Simulation summary

2H-WS2
functional: PET-OMat-S (machine-learned potential)
remark: doubtful: it includes the strain energy of another functional's geometry
formation energy per atom: -0.81 eV/atom
measured: formation enthalpy -259.41 kJ/mol (298 K)

C54 TiSi2 (Fddd)
functional: PET-OMat-S (machine-learned potential)
formation energy per atom: -0.55 eV/atom
measured: formation enthalpy -42.9 kcal/mol (298 K)

GdScO3 (P-3m1)
functional: r2SCAN
remark: doubtful: it includes the strain energy of another functional's geometry
formation energy per atom: -3.65 eV/atom

fluorite SrF2 (Fm-3m)
functional: PET-MAD-S 1.6 (machine-learned potential)
formation energy per atom: -4.28 eV/atom
measured: formation enthalpy -1213 kJ/mol, or -4.191 eV/atom

TaSi3C2Ge2 (P3m1)
functional: r2SCAN
remark: doubtful: it includes the strain energy of another functional's geometry
formation energy per atom: 0.34 eV/atom

Mg2CdHg3Te6 (C2)
functional: PET-MAD-S 1.6+D3(BJ) (machine-learned potential)
formation energy per atom: -0.54 eV/atom

Sn2SeO3 (R-3m)
functional: LDA
remark: doubtful: it includes the strain energy of another functional's geometry
formation energy per atom: -1.41 eV/atom

YAlO3 (R-3c)
functional: SevenNet-0 (machine-learned potential)
formation energy per atom: -3.32 eV/atom
measured: YAlO3 (perovskite, Pnma): formation enthalpy -3.7589 eV/atom (298 K)

B20 NiSi (P213)
functional: optB88-vdW
remark: doubtful: it includes the strain energy of another functional's geometry
formation energy per atom: -0.27 eV/atom
measured: NiSi (Pnma): formation enthalpy -89.9 kJ/mol (298 K)

Hf3Si3N8 (C2)
functional: PBE
remark: doubtful: it includes the strain energy of another functional's geometry
formation energy per atom: -1.27 eV/atom

FeCo3 (Pm-3m)
functional: PET-OMat-S (machine-learned potential)
formation energy per atom: 0.01 eV/atom

vacancy-ordered double perovskite Cs2TeBr6 (Fm-3m)
functional: PBEsol
formation energy per atom: -1.26 eV/atom

YLuCl6 (C2)
functional: PET-MAD-S 1.6+D3(BJ) (machine-learned potential)
formation energy per atom: -2.67 eV/atom

Pb3SnO4 (Pm)
functional: LDA
formation energy per atom: -1.26 eV/atom

Au2O3 (Fdd2)
functional: MACE-MPA-0+D3(BJ) (machine-learned potential)
formation energy per atom: -0.16 eV/atom
measured: formation enthalpy -0.027 eV per atom (by differential scanning calorimetry)

TaSiC2 (P3m1)
functional: PET-OMAD-S (machine-learned potential)
formation energy per atom: 0.01 eV/atom